Simulation summary

At the PBE level, a two-dimensional (2D) nanosheet of WMoTeSe<sub>3</sub> shows a calculated E<sub>g</sub> of 1.43 eV.
According to PBEsol, a (11-20) slab of Al<sub>2</sub>AsBi (R3m) (8.5 Å film) has a calculated E<sub>g</sub> of 0.63 eV.
At the PBE+rVV10L level, TiSn3S4Te3Se (Cm) shows a calculated E<sub>g</sub> of 0.00 eV.
According to PBEsol+D3(BJ), In<sub>2</sub>Ga<sub>2</sub>AlSb<sub>2</sub>As<sub>3</sub> (Cm) has a calculated E<sub>g</sub> of 0.00 eV.
According to HSE06+D3(BJ), the (11-20) surface of CdZnS2 (P3m1) (3.9 Å film) has a calculated E<sub>g</sub> of 3.79 eV.
According to r2SCAN, a (010) slab of GeSiO<sub>4</sub> (Cmmm) (12.3 Å film) has a calculated E<sub>g</sub> of 3.16 eV.
At the HSE06 level, Li4Ti2SiGeO10 (P-4m2) shows a calculated E<sub>g</sub> of 5.35 eV.
At the PW91 level, Hf<sub>2</sub>ZrTi<sub>2</sub>N<sub>5</sub> (I4/mmm) shows a calculated E<sub>g</sub> of 0.00 eV.
At the PBE0@PBE level, a (11-20) slab of MgZnO<sub>2</sub> (R-3m) (9.1 Å film) shows a calculated E<sub>g</sub> of 3.51 eV. Experiment gives Mg0.5Zn0.5O (alloy) a band gap of 4.5 eV (film).
At the WC level, a (11-20) slab of MgHgZn<sub>2</sub>O<sub>4</sub> (P3m1) (5.0 Å film) shows a calculated E<sub>g</sub> of 1.26 eV.
According to LDA, MnNi<sub>2</sub>Ge<sub>2</sub> (Cmcm) (remark: doubtful) has a calculated E<sub>g</sub> of 0.00 eV.
According to PBE, a (100) slab of BaSeO<sub>4</sub> (Pnma) (9.2 Å film) has a calculated E<sub>g</sub> of 3.57 eV.
According to PBEsol, a (111) slab of Rb<sub>2</sub>PtI<sub>6</sub> (Fm-3m) (12.9 Å film) has a calculated E<sub>g</sub> of 0.53 eV. Measurements on bulk Rb2PtI6 (Fm-3m) find an optical gap of 1.33 eV (powder).
At the rev-vdW-DF2 level, a two-dimensional (2D) nanosheet of Sn<sub>2</sub>SSe<sub>3</sub> (P2<sub>1</sub>/m) (3 layers) shows a calculated E<sub>g</sub> of 0.65 eV.
According to PBEsol, Ti<sub>2</sub>WSi<sub>6</sub> (C2/m) has a calculated E<sub>g</sub> of 0.00 eV.
At the AM05 level, a (11-20) slab of hexagonal CsMgCl<sub>3</sub> (14.9 Å film) shows a calculated E<sub>g</sub> of 5.04 eV. In the lab, bulk CsMgCl3 (P63/mmc) shows a band gap of 8.5 eV.
According to PBEsol, AuFeTe<sub>2</sub> (P-3m1) (remark: doubtful) has a calculated E<sub>g</sub> of 0.00 eV.
At the r2SCAN level, LaScTiBiO<sub>6</sub> (Pm) shows a calculated E<sub>g</sub> of 0.00 eV.
According to HSE06@PBE, W<sub>3</sub>MoS<sub>4</sub>Te<sub>3</sub>Se (Pm) has a calculated E<sub>g</sub> of 1.06 eV.
At the r²SCAN+SOC level, La<sub>3</sub>Au<sub>4</sub>Sn<sub>4</sub> (Immm) shows a calculated E<sub>g</sub> of 0.00 eV.
According to r2SCAN, a (110) slab of Ni<sub>2</sub>Si (Fm-3m) (9.4 Å film) has a calculated E<sub>g</sub> of 0.00 eV. As measured, bulk Ni2Si (Pnma) has a band gap of 0 eV (metallic, no gap).
According to HSE06@PBE, BiSbSeTe<sub>2</sub> (C2/m) has a calculated E<sub>g</sub> of 0.46 eV.
At the PBE level, a (010) slab of Ba<sub>2</sub>PdO<sub>3</sub> (Immm) (8.3 Å film) shows a calculated E<sub>g</sub> of 0.18 eV.
According to LDA, InGaAl2PN3 (Pm, monoclinic) has a calculated E<sub>g</sub> of 0.00 eV.
At the r2SCAN level, the (001) surface of monoclinic InGaO3 (C2/m) (11.9 Å film) shows a calculated E<sub>g</sub> of 0.90 eV. When bulk InGaO3 (β-Ga2O3 type, C2/m) is measured, the band gap is 3.3 eV (approximate).
At the PBE0@PBE level, a (11-20) slab of InAl<sub>2</sub>Sb<sub>3</sub> (P3m1) (6.7 Å film) shows a calculated E<sub>g</sub> of 1.29 eV.
According to HSE06@PBE, a (110) slab of RbAuO (I4/mmm) (7.0 Å film) has a calculated E<sub>g</sub> of 2.90 eV.
According to PBEsol, Ga3PAs2 (Imm2) has a calculated E<sub>g</sub> of 0.85 eV.
At the HSE06 level, BeZnCdTe3 (Cc) shows a calculated E<sub>g</sub> of 2.49 eV.
According to B3LYP, the (100) surface of Cs2TiBrICl4 (I4mm) (11.1 Å film) has a calculated E<sub>g</sub> of 2.79 eV.
At the LDA level, a two-dimensional (2D) nanosheet of Zn<sub>2</sub>NCl (R3m) (3 layers) shows a calculated E<sub>g</sub> of 0.00 eV. In the lab, bulk Zn2NCl (Pna21) shows a band gap of 3.21 eV.
According to HSE06@PBE, a (100) slab of SnGeO<sub>4</sub> (I-4m2) (3.9 Å film) has a calculated E<sub>g</sub> of 4.04 eV.